Calculated properties

[HSE] V2NbTaO10 (P1), neutral O vacancy (site 8 of 10), supercell of 28 atoms: average outward displacement of the defect's nearest neighbors = -0.057 Å, maximum atomic displacement in the host lattice = 2.517 Å
[HSE] CuY2Mg3 (R-3m), Cu-site Fe, substituted fraction x = 1/4 (remark: doubtful: it includes the strain energy of another functional's geometry): substitution energy E_sub = 0.55 eV
[r²SCAN] Cs2PtCl2Br2 (Pmm2), neutral Pt-on-Br antisite, 28-atom cell: total spin magnetic moment of the cell = 1 μ_B, maximum site-projected spin moment = 0.615 μ_B
[HSE] TiMgF6 (Fm-3m), Mg-site Ca, substituted fraction x = 1/8: calculated maximum bandgap in the neighbourhood of the Fermi energy = 6.862 eV, calculated E_gap (HOMO-LUMO) = 6.862 eV
[GGA-PBEsol] UNi4Zn (F-43m), neutral Ni vacancy, 24-atom cell, from the pure elements: formation energy E_f = 1.65 eV
[HSE] SrSb2 (110) (P21/m), thickness t = 9.5 Å: work function = 4.27 eV
[evGW@r2SCAN] perovskite ZnGeO3 (Pnma), Zn-site Se, substituted fraction x = 1/8: calculated E_gap (HOMO-LUMO) = 2.589 eV
[LDA] Al4NiRh3 (P4/mmm), neutral Rh on the Al site (8-fold site), 32-site supercell, all Δμ = 0 relative to the elemental phases (remark: doubtful: it includes the strain energy of another functional's geometry): formation energy E_f = 2.98 eV
[r2SCANh] beta-Y2Si2O7: calculated maximum bandgap in the neighbourhood of the Fermi energy = 6.338 eV, calculated E_gap (HOMO-LUMO) = 6.338 eV
[GGA-PBEsol] Fe2RhAu, (100) film, about 8 Å thick ({110} on the underlying tetragonal axes), with Zn for the outermost Au: work function = 4.63 eV
[HSE] MoCuO4 (110) (Cmcm), thickness t = 9.6 Å: net magnetization = 0.17 μ_B/atom
[GGA-PBEsol] RhV (Cmmm): cell volume per atom = 13.2 Å³ per atom [experiment: RhV (P4/mmm): volume 13.58 Å³/atom (diffraction)]